- CsBaBr2Cl in Pnma: PBE average volume per atom 42.0 Å^3/atom
- hexagonal AcAu2 in P6/mmm: PBE average volume per atom 26.7 Å^3/atom
- trigonal NaGdF4 (sodium gadolinium fluoride) in P3: r2SCAN+rVV10 average volume per atom 12.3 Å^3/atom
- TiO2 in Pmmn, no spin: r2SCAN average volume per atom 11.5 Å^3/atom [expt.: TiO2 (P42/mnm): volume = 10.39 Å³/atom (diffraction)]
- hexagonal Be2Co3Gd in P6/mmm: r2SCAN average volume per atom 12.5 Å^3/atom
- monoclinic I11K2Mo2Tl3 in C2/m: r2SCAN+U average volume per atom 46.1 Å^3/atom
- CsTaWO6 in Imma: r2SCAN average volume per atom 15.6 Å^3/atom
- cubic HgLa3N in Pm-3m: r2SCAN average volume per atom 26.6 Å^3/atom
- CsHg4Cl5 in I4mm: r2SCAN+rVV10 average volume per atom 31.0 Å^3/atom
- trigonal Co2O6RuTl in P312: r2SCAN average volume per atom 14.1 Å^3/atom
- Ho2Au5 in C2/m: PBE average volume per atom 20.4 Å^3/atom
- trigonal FeIV in P-3m1: r2SCAN+rVV10 average volume per atom 22.0 Å^3/atom
- Ta3Re2Ni2C3 in I4/mmm: r2SCAN average volume per atom 11.8 Å^3/atom
- cubic AlLiRh2 in Fm-3m: PBEsol average volume per atom 12.5 Å^3/atom
- monoclinic KLiO in C2/c: HSE06 average volume per atom 15.9 Å^3/atom
- orthorhombic NbOsTa in Cmmm: r2SCAN average volume per atom 16.5 Å^3/atom